HSE06+D3(BJ) predicts that zinc-blende GaAs has a computed Eg^dir of 1.034 eV. Experimentally, it has a band gap of 1.43 eV (sphalerite, at Γ).
PET-MAD-S 1.6 (machine-learned potential) gives ordered InP0.25Sb0.75 (space group P-4m2) an elastic tensor component C44 of 30.45 GPa, an isotropic Poisson ratio (VRH) of 0.294, an empirically estimated Vickers hardness of 3.436 GPa, a vL (polycrystal) of 3.772 km s⁻¹, a S-wave velocity of the polycrystalline material of 2.038 km s⁻¹ and a ΘD (elastic) of 212.4 K.
r²SCAN predicts that calcite-type ZnCO3 (biaxially strained by -0.8% in the (0001) plane) (remark: without LO-TO splitting) has a highest Γ-point phonon frequency of 1424 cm^-1. Measurements on unstrained ZnCO3 (R-3c) find a highest zone-centre phonon of 1408 cm⁻¹ (powder, Raman).
GGA-PBEsol gives TaC (tantalum carbide) (space group P3m1) (at 8 gigapascals) a length of lattice vector a of 3.370 Å, a c lattice constant of 27.02 Å, a theoretical density of 12.05 g/cc, an average nearest-neighbor distance ⟨dNN⟩ of 2.045 Å, a smallest first-neighbour distance of carbon of 2.030 Å and a distance from carbon to the furthest atom in its first coordination sphere of 2.067 Å. In experiments on TaC (NaCl type, Fm-3m) at ambient pressure, the density is 14.5 g/cm³ (X-ray density).